Computed values

Calculations on AgCd3Te4 (space group I-42m) with r²SCAN+rVV10 yield a cell volume per atom of 33.5 Å³ per atom. Calculations on CsYO2 (space group P63/mmc) with HSE06 hybrid DFT yield a cell volume per atom of 18.4 Å³ per atom. With HSE06 hybrid DFT, we obtain for ZnAl2SiN4 (space group I-42m) a cell volume per atom of 10.3 Å³ per atom. Calculations on La6Zn2O6Te2Se3 (space group I-4m2) with HSEsol yield a cell volume per atom of 21.2 Å³ per atom. Calculations on GdMgAlO4 (space group Pmc21) with r2SCAN meta-GGA yield a cell volume per atom of 10.3 Å³ per atom. With r2SCAN meta-GGA, we obtain for cubic trihafnium tetranitride a cell volume per atom of 10.7 Å³ per atom. Experimentally, it has a volume of 10.75 Å³/atom (diffraction). Calculations on rock-salt ErSb (space group Fm-3m) with r²SCAN+rVV10 yield a cell volume per atom of 28.5 Å³ per atom. In the lab, it shows a volume of 28.46 Å³/atom (diffraction). With DFT-LDA, we obtain for ScZr5Cu2Ga2Si7S2 (space group Pmmn) a cell volume per atom of 15.9 Å³ per atom. With r2SCAN meta-GGA, we obtain for ZrAuGa (space group P63mc) a cell volume per atom of 18.6 Å³ per atom. Calculations on Zr2AlC MAX phase with r2SCAN meta-GGA yield a cell volume per atom of 17.4 Å³ per atom. With r²SCAN+D4, we obtain for Hg3Bi4 (space group R-3m) a cell volume per atom of 31.8 Å³ per atom. With r2SCAN meta-GGA, we obtain for Ni12Pd4B (space group Im-3m) a cell volume per atom of 11.4 Å³ per atom.